Calculations on B2 RhAl in Pm-3m with OFR2 yield a volume per atom of 13.1 Å³/atom.
With PET-MAD-S 1.6 (machine-learned potential), we obtain for Ga5PAs4 in I-4m2 (-0.8% biaxial strain in the (001) plane) a volume per atom of 22.1 Å³/atom.
With DFT-r2SCAN, we obtain for Zr2MoAu in P4/mmm a volume per atom of 19.2 Å³/atom.
With MS-B86bl, we obtain for ordered ZnSn0.5Si0.5P2 in I-4 a volume per atom of 21.0 Å³/atom.
With MACE-MPA-0 (machine-learned potential), we obtain for PdIn2 in Fm-3m a volume per atom of 22.6 Å³/atom.
With LC-ωPBE, we obtain for Sr4Sb2O in I4mm a volume per atom of 30.2 Å³/atom.
With PET-OMAD-S (machine-learned potential), we obtain for Ba2CuZnAl2 in P-6m2 a volume per atom of 27.9 Å³/atom.
With DFT-PBEsol, we obtain for Sr2RuRhSi2 in P-4m2 a volume per atom of 22.5 Å³/atom.
Calculations on TaSnS2Se2 in P3m1 with rVV10 yield a volume per atom of 23.0 Å³/atom.
With PET-OMat-S (machine-learned potential), we obtain for ordered Cd0.25Zn0.75Te in P-43m a volume per atom of 31.2 Å³/atom.
With PBEsol+D3(BJ), we obtain for ordered In0.5Ga0.5N in R3m (at p = 16 GPa) a volume per atom of 12.1 Å³/atom.
Calculations on InAlCl6 in C2 with vdW-DF-cx yield a volume per atom of 24.8 Å³/atom.
With DFT-HSE06, we obtain for Co5NiAl2 in I4/mmm a volume per atom of 11.8 Å³/atom.
With rVV10, we obtain for ordered VS0.5Se0.5Te in R3m a volume per atom of 22.6 Å³/atom.
With DFT-PBEsol, we obtain for lithium oxide in Fm-3m a volume per atom of 8.0 Å³/atom. Experimentally, it has a volume of 8.19 Å³/atom (diffraction).
Calculations on SrBiAgSe3 in Cmcm with DFT-r2SCAN yield a volume per atom of 26.6 Å³/atom.
With HSE12s+SOC, we obtain for ZrNiZnAl in P-3m1 a volume per atom of 15.7 Å³/atom.
Calculations on YSc5AlN7 in R3m (uniaxial [1-100] strain of -1%) with DFT-r2SCAN yield a volume per atom of 11.3 Å³/atom.
With PET-OMAD-S+D3(BJ) (machine-learned potential), we obtain for ordered WSe1.5Te0.5 in P-6m2 a volume per atom of 19.8 Å³/atom.
With DFT-r2SCAN, we obtain for Mo2IrNi in P4/mmm a volume per atom of 13.9 Å³/atom.
Calculations on CaAs2O6 in P-31m with DFT-r2SCAN yield a volume per atom of 11.5 Å³/atom.
Calculations on Cs2KMoBr6 in Fm-3m with OFR2 yield a volume per atom of 35.4 Å³/atom.
Calculations on IrAg2CuAl4 in P3m1 with vdW-DF3-opt2 yield a volume per atom of 15.8 Å³/atom.
Calculations on Nd2Ru2GeSi in P4mm (at 4 GPa) with DFT-PBEsol yield a volume per atom of 19.1 Å³/atom.